First-principles data

According to PET-OMat-S (machine-learned potential), Mg4ZrTaFe2Rh8 (I4/mmm) has a ΔH_f of -0.49 eV atom⁻¹. According to DFT-PBEsol, HfVO4 (P4/nmm) has a ΔH_f of -2.83 eV atom⁻¹. At the PET-OMAD-S (machine-learned potential) level, PbSnTe2 (Amm2) (remark: doubtful: it includes the strain energy of another functional's geometry) shows a ΔH_f of -0.28 eV atom⁻¹. At the DFT-HSE06 level, Ag2CoSnS4 (I-4) shows a ΔH_f of -0.51 eV atom⁻¹. At the WC level, AlGaN2 (P3m1) (P3m1 order with 38% unlike pairs) (remark: doubtful: it includes the strain energy of another functional's geometry) shows a ΔH_f of -0.98 eV atom⁻¹. According to r²SCAN+D3(BJ), C16H4F6P2O2 (P-1) has a ΔH_f of -0.43 eV atom⁻¹. At the DFT-PBEsol level, Ta5W4Ni (P4/mmm) shows a ΔH_f of -0.09 eV atom⁻¹. At the vdW-DF-cx level, IrGe (Pnma) (remark: doubtful: it includes the strain energy of another functional's geometry) shows a ΔH_f of -0.22 eV atom⁻¹. As measured, it has a formation enthalpy of -66.2 kJ/mol (by direct synthesis calorimetry).